First-principles data

HoPO4 in I41/amd was studied in SCAN, where its elastic modulus C33 equals 384 GPa, its elastic modulus C44 equals 73.2 GPa and its elastic modulus C66 equals 7.8 GPa. Within r2SCAN0, 1T-HfTe2 in P-3m1 is found to have a Debye temperature (Θ_D) of 152 K. LiGdF4 in I41/a was studied in DFT-r2SCAN, where its μ_spin(Gd) equals 6.88 μ_B. AlSb was studied in PBE0, where its ν_TO(Γ) equals 321 cm-1. Experimentally, AlSb (F-43m) has a zone-centre TO phonon of 319 cm⁻¹ (zincblende). monazite LaPO4 was studied in HSE06+D3, where its incompressibility equals 122 GPa. When LaPO4 (P21/c) is measured, the bulk modulus is 125 GPa (single crystal, high-pressure single-crystal X-ray diffraction). Within PET-OMATPES (a learned potential that was trained on r2SCAN), at its own relaxed structure and not DFT's, NaCl-type HfC is found to have a formation enthalpy of -1.1 eV atom⁻¹. Experiment gives it a formation enthalpy of -225.9 kJ/mol, or -1.171 eV/atom (cubic, 298 K). tetragonal CeCu2Si2 in I4/mmm was studied in r2SCAN+D3, where its average volume per atom equals 16 Å^3/atom. Experiment gives CeCu2Si2 (I4/mmm) a volume of 16.59 Å³/atom (198 K, diffraction). orthorhombic BaMgF4 in Cmc2_1 was studied in vdW-DF2, where its formation enthalpy equals -4.1 eV atom⁻¹. Within RPA, cotunnite-type CaH2 in Pnma (on the r2SCAN structure) is found to have a formation enthalpy of -0.6 eV atom⁻¹. Experimentally, it has a formation enthalpy of -45.1 kcal/mol (orthorhombic, C29 type). ZnBr2 in I41/acd was studied in DFT-r2SCAN, where its average volume per atom equals 31 Å^3/atom. Experimentally, it has a volume of 29.42 Å³/atom (diffraction). Within r2SCAN0, cubic SrF2 in Fm-3m is found to have an elastic modulus C33 of 132 GPa, an elastic modulus C44 of 35.1 GPa and an elastic modulus C66 of 35.1 GPa. As measured, it has a C44 of 31.28 GPa (fluorite, single crystal, 300 K, ultrasonic). Within r2SCAN+D4, Cs2ZnGe3S8 in P21/c (remark: it relaxed far from the starting structure) is found to have a cell length a of 7.277 Å, a unit-cell edge length b of 17.006 Å, a unit cell dimension c of 15.377 Å and a crystallographic angle β of 125.37 degrees. dolomite CaMg(CO3)2 in R-3 was studied in revPBE+D3 (remark: of the electrons alone, at long wavelengths), where its refr. index equals 1.66 and its n_max − n_min equals 0.190. Experimentally, CaMg(CO3)2 (R-3) has a refractive index of 1.622 (dolomite, single crystal, at 589 nm, mean of principal indices) and a size of the birefringence of 0.179 (dolomite, at 589 nm, uniaxial negative). Within revTPSS, Hg3AsS4Cl in P63mc is found to have an average volume per atom of 25 Å^3/atom. L21 Ni2NbSn was studied in DFT (LDA), where its average volume per atom equals 14 Å^3/atom. In the lab, it shows a volume of 14.58 Å³/atom (diffraction). Within DFT-PBEsol, cubic GdRh in Pm-3m is found to have a compressional wave velocity v_p of 3.73 km s⁻¹, a transverse sound speed c_T of 1.56 km s⁻¹ and a Debye temperature (Θ_D) of 194 K. Measurements on GdRh (Pm-3m) find a Debye temperature of 198 K (CsCl type, polycrystal, calorimetric, heat pulse calorimetry). tetragonal ZnIn2Te4 in I-4 (on the r2SCAN+rVV10 structure) was studied in LC-ωPBE, where its computed band gap equals 6.0 eV. In experiments on it, the band gap is 1.4 eV (roughly, a direct gap, at an unstated temperature, by optical absorption). cubic Tl2Cd2(SO4)3 in P2_13 was studied in HSE06+D3 (remark: D3 may have made this false), where its average volume per atom equals 15 Å^3/atom. Experimentally, it has a volume of 14.69 Å³/atom (diffraction). Within r2SCAN+rVV10, tetragonal MgH2 is found to have a cell length a of 4.473 Å and a unit cell dimension c of 2.995 Å. In the lab, it shows a = 4.501, c = 3.01 Å (α, rutile). spinel FeCr2S4 in Fd-3m was studied in RPBE, where its compressional wave velocity v_p equals 5.81 km s⁻¹, its transverse sound speed c_T equals 3.21 km s⁻¹ and its Debye temperature (Θ_D) equals 406 K. Experimentally, FeCr2S4 (Fd-3m) has a Debye temperature of 250 K (cubic spinel, Moessbauer Debye temperature, Moessbauer spectroscopy). Within AM05, Cd4As2I3 in Pa-3 is found to have a computed E_g^dir of 1.35 eV. hexagonal WB4 in P6_3/mmc was studied in BEEF-vdW, where its isotropic shear modulus equals 210 GPa, its orientation-averaged Young's modulus equals 509 GPa, its isotropic Poisson's ratio equals 0.211, its elastic modulus C11 equals 556 GPa, its elastic modulus C12 equals 117 GPa and its elastic modulus C13 equals 100 GPa. GdSi in Pnma was studied in vdW-DF-cx (remark: in its own antiferromagnetic order), where its net spin moment equals 0.0 Bohr magnetons per atom. Experiment gives it a saturation moment per atom of 3.65 μB (single crystal, in a saturating field, 4.2 K, pulsed-field magnetization up to 40 T). rock-salt PbSe in Fm-3m was studied in DFT-r2SCAN, where its average volume per atom equals 29 Å^3/atom. In the lab, PbSe (Fm-3m) shows a volume of 28.71 Å³/atom (diffraction). Within HSE06, corrected for spin-orbit coupling, monoclinic KSb5S8 in Pc is found to have a formation enthalpy of -0.4 eV atom⁻¹. cubic TiCoSn in F-43m was studied in HSEsol, where its average volume per atom equals 17 Å^3/atom. In experiments on it, the volume is 17.97 Å³/atom (diffraction). Within r2SCAN+rVV10, rock-salt BaS is found to have an incompressibility of 47 GPa. Measurements on it find a bulk modulus of 55.1 GPa (high-pressure X-ray diffraction). tetragonal TiAu2 in I4/mmm was studied in r2SCAN0, where its average volume per atom equals 17 Å^3/atom. Experimentally, it has a volume of 16.74 Å³/atom (diffraction). Magnéli phase W10O29 was studied in DFT-r2SCAN, where its crystal cohesive energy equals 6.45 eV atom⁻¹. Within r2SCAN+U, rock-salt NiO is found to have a cell length a of 4.183 Å. As measured, it has a = 4.17 Å (cubic, 273 K). Within DFT (LDA), rutile MnF2 in P42/mnm (remark: in its own antiferromagnetic order) is found to have a net spin moment of 0.0 Bohr magnetons per atom. Within r2SCAN+rVV10, argyrodite-type Ag8SiS6 in Pna2_1 (remark: it relaxed far from the starting structure) is found to have a formation enthalpy of -0.3 eV atom⁻¹.